Calculations on AgCs2SbCl6 (#99) with r2SCAN+rVV10 yield a volume per atom of 30.1 Å3/atom. Measurements on AgCs2SbCl6 (Fm-3m) find a volume of 30.32 Å³/atom (213 K, diffraction).
With r²SCAN, we obtain for ZrNpB4 (#191) a ρ of 9.38 g cm⁻³, a formation energy with respect to competing phases of 6 meV atom⁻¹, a cohesive energy Ec of 6.60 eV per atom and a N(EF) of 0.41 per eV per atom.
Calculations on CuBrCl5 (#2) with r2SCAN+rVV10 yield a calculated lowest direct bandgap of 0.93 eV.
Calculations on FeLaO3 (#148) with r2SCAN+U yield a shear modulus of 39 GPa and a Young modulus of 107 GPa. In experiments on FeLaO3 (Pnma), the Young's modulus is 213 GPa (ceramic).
Calculations on Co2O3 (#167) with PBE+U yield a magnetic moment of 0.00 μB per atom.
With r²SCAN, we obtain for Cr2Al2S5 (#1) a volume per atom of 19.8 Å3/atom.
Calculations on GeO2 (#146) with HSE06 yield a volume per atom of 18.1 Å3/atom. Measurements on GeO2 (P42/mnm) find a volume of 9.26 Å³/atom (diffraction).
Calculations on LiSi2N3 (#36) with AFQMC on cohesion (against r2SCAN) yield a change in cohesive energy on going from DFT to auxiliary-field QMC of 0.08 eV per atom.
With HSE06, we obtain for BeClF (#19) a calculated lowest direct bandgap of 8.18 eV.
Calculations on vacancy-ordered double perovskite Cs2TeI6 with HSE06 yield a calculated band gap of 1.70 eV. When it is measured, the optical gap is 1.52 eV (optical).
Calculations on AuSnF8 (P1) (no spin) with r²SCAN yield a formation energy from the elements of -1.77 eV per atom.
With PBE, we obtain for CdCs2Te2 (#36) a magnetic moment of 0.00 μB per atom.
With r²SCAN, we obtain for Sn2Mg3P4Te (#1) a largest principal effective mass of holes of 2.11 m₀, a hole density-of-states effective mass of 1.03 m₀, an energy separation between the highest and second-highest valence bands at the VBM k-point of 0.09 eV and a closest approach in energy of the top valence band to the next lower band around the VBM of 0.02 eV.
With HSE06, we obtain for TaMg2N3 (#15) a calculated lowest direct bandgap of 3.47 eV, a ρ of 6.15 g cm⁻³ and a formation energy with respect to competing phases of 6 meV atom⁻¹.
With r²SCAN, we obtain for SrB8O7N4 (#1) a shear modulus of 44 GPa and a Young modulus of 110 GPa.
With r2SCAN+U+rVV10, we obtain for WVKCl6 (#149) a largest atom-resolved magnetic moment of 2.48 μB, a volume magnetization μ0M of 0.00 T and an energy advantage of parallel spin alignment over the best alternative arrangement of -6 meV per magnetic atom.
With DD-r2SCANH with spin-orbit coupling, we obtain for LaCaH5 (#160) a DD-r²SCANH Eg(min. direct) − Eg(fundamental) of 1.04 eV.
With HSEsol, we obtain for Cu3TlS2 (#164) a magnetic moment of 0.00 μB per atom.
Calculations on MoCr2MgO6 (#146) with r2SCAN+rVV10 (remark: the magnetic order is undecided) yield a magnetic moment of 0.00 μB per atom.
Calculations on NaSbTe2 (#166) with r2SCANh yield a calculated band gap of 1.30 eV. Experimentally, NaSbTe2 (alloy, Fm-3m) has a band gap of 0.47 eV.
With r²SCAN, we obtain for ScAuGd2O6 (#2) a magnetic moment of 0.00 μB per atom.
With HSE06, we obtain for Pb3O4 (#55) a calculated band gap of 1.80 eV. As measured, Pb3O4 (red lead, P42/mbc) has a band gap of 2.14 eV.
Calculations on KNaSnSb2 (I-4m2) with r2SCAN+rVV10 yield a volume per atom of 32.3 Å3/atom.
With r²SCAN, we obtain for VTaN2 (#187) a shear modulus of 253 GPa and a Young modulus of 611 GPa.
Calculations on NbAuAl (P-6m2) with r²SCAN yield a shear modulus of 69.5 GPa and a Young modulus of 183 GPa.
With r2SCAN+D4, we obtain for BiSbTeSe2 (#160) a ρ of 6.77 g cm⁻³ and a formation energy with respect to competing phases of -3 meV atom⁻¹.
Calculations on MnZnO2 (#33) with r²SCAN yield a calculated band gap of 0.73 eV.
With PBE, we obtain for Ir3Rh2Si3 (#55) (treated as non-magnetic) a ρ of 13.11 g cm⁻³, a cohesive energy Ec of 6.48 eV per atom and a N(EF) of 0.43 per eV per atom.
With HSE06, we obtain for Nb2TeSeBr6 (#3) a calculated band gap of 1.62 eV.
Calculations on UNiBi2 (P4/nmm) with PBEsol yield a volume per atom of 22.4 Å3/atom.
With r2SCAN+U, we obtain for TiFeRb2O4 (#5) a formation energy from the elements of -2.17 eV per atom.
With r²SCAN, we obtain for AlGaGd (#62) a shear modulus of 51 GPa and a Young modulus of 125 GPa.